Simulation summary

When a (0001) slab of Ge3N4 (germanium nitride) (about 8 Å thick, with P for the outermost N) is calculated with DFT (LDA), the ionization potential (IP) is 5.8 eV.

We ran OFR2 on As substituting for S (site 3 of 3) in Ti2Pt2S3Se5 in Pm (1 in 6) and found that its density of electronic states g(E) within roughly 0.4 eV on either side of the Fermi level is 0.363 states/eV per atom.

We ran DFT (PBEsol) on a La substitutional on Y in YB4 (yttrium tetraboride) in P4/mbm (1 in 8) and found that its substitution energy E_sub is 0.3 eV.

When Lu6TeO12 in R-3 is calculated with r²SCAN+D3(BJ), the electron effective mass is 0.65 m_e.

We ran DFT (r2SCAN) on NbW5Mo2 in C2/m and found that its density of electronic states g(E) within roughly 0.4 eV on either side of the Fermi level is 0.438 states/eV per atom.

We ran DFT (LDA) on an Au substitutional on Ni in HfPtNi4 in F-43m (1 in 16) and found that its density of electronic states g(E) within roughly 0.4 eV on either side of the Fermi level is 1.102 states/eV per atom.

We ran hybrid DFT (HSE06) on the (10-11) surface of Ti in P6/mmm (6.8 Å film) and found that its calculated Eg is 0.0 eV. Measurements on bulk Ti (P63/mmc) find a band gap of 0 eV (a metal, no gap).

We ran DFT (PBEsol) on Nb2VWC3 in R3m and found that its formation energy per atom is -0.4 eV per atom.

When Br substituting for Te in ScTeS in Cmcm (1 in 12) is calculated with DFT (PBEsol), the density of electronic states g(E) within roughly 0.4 eV on either side of the Fermi level is 0.342 states/eV per atom.

We ran AM05 on a Bi substitutional on Ti (site 1 of 2) in La2Ti2SiO9 in C2/m (1 in 4) (remark: doubtful) and found that its total magnetization of the cell is 0.345 μ_B and its maximum atom-resolved spin moment is 0.065 μ_B.

We ran DFT (r2SCAN) on As substituting for Sb in Sc4CuC2Sb in P-6m2 (1 in 4) and found that its density of electronic states g(E) within roughly 0.4 eV on either side of the Fermi level is 0.492 states/eV per atom.

We ran DFT (PBEsol) on the (010) face of AgCoF4 in Cmmm (7.2 Å film) (remark: not the ground state) and found that its electron work function is 7.0 eV.

When a neutral Cu interstitial in CuHg2GaTe4 in I-4 (32-atom cell, from the pure elements) is calculated with SevenNet-l3i5 (machine-learned potential), the defect formation enthalpy ΔHf is 0.7 eV.

We ran hybrid DFT (HSE06) on a Pb substitutional on Si (site 1 of 2) in 4H-silicon carbide (1 in 36) (remark: doubtful: it includes the strain energy of another functional's geometry) and found that its substitution energy E_sub is 5.1 eV.

We ran HSEsol on the (100) surface of CaPdAgSi2 in I-4m2 (10.5 Å film) (remark: doubtful: it includes the strain energy of another functional's geometry) and found that its specific surface energy is 1.2 J/m2.

When the (100) surface of SrRuIrSi2 in I-4m2 (10.4 Å film) is calculated with MACE-MPA-0 (machine-learned potential), the specific surface energy is 1.6 J/m2.

We ran HISS on the (010) face of Y6CuSe3S2 in C2/m (11.9 Å film) (remark: doubtful: it includes the strain energy of another functional's geometry) and found that its specific surface energy is 1.0 J/m2.

We ran DFT (r2SCAN) on Ag2SiS3 in Cmc21 and found that its formation energy per atom is -0.5 eV per atom.

We ran hybrid DFT (HSE06) on the (110) face of MgPdAu6 in Fmmm (7.0 Å film) (remark: doubtful: it includes the strain energy of another functional's geometry) and found that its specific surface energy is 0.9 J/m2.

When the (110) face of ordered LaSe0.8S0.2 in I4/mmm (12.0 Å film) is calculated with DFT (LDA), the density of electronic states g(E) within roughly 0.2 eV on either side of the Fermi level is 0.559 states/eV per atom.

We ran r²SCAN+D3(BJ) on Sc5ZrAu4 in P4/mmm and found that its density of electronic states g(E) within roughly 0.2 eV on either side of the Fermi level is 0.782 states/eV per atom.

When MnZn4Ga8 in Immm is calculated with DFT (r2SCAN), the Zn–neighbour distance averaged over the 11 closest atoms is 2.782 Å.

We ran SOGGA on a Ga substitutional on Pt (next to 4 Au and 8 Pt) in Pt6AuIn in P4/mmm (1 in 24) and found that its density of electronic states g(E) within roughly 0.4 eV on either side of the Fermi level is 0.822 states/eV per atom.

When the (100) surface of Cs2IrFCl5 in I4mm (10.7 Å film) is calculated with HSE03, the maximum atom-resolved spin moment is 0.587 μ_B.

We ran hybrid DFT (HSE06) on the (100) face of Fe2Pt3 in Fdd2 (6.9 Å film) and found that its net spin moment is 1.6 Bohr magnetons per atom.

When Fe5Ni in P-1 is calculated with hybrid DFT (HSE06), the net spin moment is 2.6 Bohr magnetons per atom.

We ran DFT (LDA) on Sb substituting for Si (next to 3 Co, 5 Hf and 1 Si) in Hf3CoSi3 in C2/m (5.56% Sb) (remark: doubtful: the average over energy may be far from the value at the Fermi level itself, and can even change the other way) and found that its density of electronic states g(E) within roughly 0.4 eV on either side of the Fermi level is 0.532 states/eV per atom.

We ran SevenNet-l3i5 (machine-learned potential) on In8Sn in I4/mmm and found that its average volume per atom is 28 Å^3/atom.

We ran PBEsol+D3(BJ) on an ultrathin sheet of GaAl2Te3 in C2/m (1 layer) and found that its electron affinity (EA) is 3.3 eV.

We ran DSH on an As substitutional on Ni in NiTa2O6 (nickel tantalate) in P42/mnm (1 in 4) and found that its calculated largest eigenvalue gap in the neighborhood of the Fermi level is 3.057 eV, its calculated HOMO-LUMO gap is 0.000 eV, its total magnetization of the cell is 5 μ_B and its maximum atom-resolved spin moment is 1.850 μ_B.

We ran DFT (r2SCAN) on a K substitutional on Ba in BaPdAlSi2 in I-4m2 (1 in 5) and found that its density of electronic states g(E) within roughly 0.4 eV on either side of the Fermi level is 0.275 states/eV per atom.

We ran HSEsol on a (100) slab of Au6AgIn2 (about 9 Å thick) and found that its density of electronic states g(E) within roughly 0.2 eV on either side of the Fermi level is 0.268 states/eV per atom.